Formula	Space group	System	Functional	Remark	Result	experiment
ZrCrCN	P3m1, No. 156	-	DFT-r2SCAN	-	calculated energy gap 0.0 eV	-
PdFePtNi	Pmmm, No. 47	-	DFT-PBE	-	electronic DOS in a window of about ±0.4 eV centered on the Fermi energy 0.956 states/eV per atom; spin polarization near the Fermi level -53.20 %; maximum local spin moment 3.160 μ_B	-
AlN	-	-	GW (G0W0 from PBE)	-	calculated energy gap 5.5 eV	band gap 6.2 eV (adamantine, 300 K)
LuScPBi	P2/m, No. 10	1/1 superlattice	DFT-PBEsol	-	mean Lu–neighbor distance (6 nearest neighbors) 2.855 Å; mean Sc–neighbor distance (6 nearest neighbors) 2.856 Å	-
LiGaS2	P-3m1, No. 164	-	DFT-PBEsol	-	V/N 16 Å3/atom	LiGaS2 (Pna21): volume 19.90 Å³/atom (diffraction)
Ru2Co2Zn2SiGe	P-4m2, No. 115	1/1 superlattice	DFT-PBEsol	-	V/N 12 Å3/atom	-
GeBi2SeTe3	-	sheet, two layers, parallel, Se over Te	HSE03	doubtful: the step to a band edge, which was taken from another method's bands, may not hold here	vacuum work function 4.1 eV	-
MgZnO2	P-4m2	-	DFT-PBEsol	-	formation energy -2.1 eV per atom	-
WSeTe	-	isolated sheet, 2L, θ = 0°, Te-over-hollow registry	vdW-DF	doubtful	IP 5.6 eV	-
TiSSe	-	isolated sheet	vdW-DF-cx	-	electronic DOS in a window of about ±0.2 eV centered on the Fermi energy 0.256 states/eV per atom	-
ZrS2	-	isolated sheet, untwisted bilayer, S over a subsurface S site of the other layer	LDA+SOC	-	calculated minimum direct band gap 1.477 eV	-
CsRbSn2Br6	P4/mmm, No. 123	1/1 superlattice	DFT-PBE	-	Debye temperature derived from elastic moduli 143.3 K	-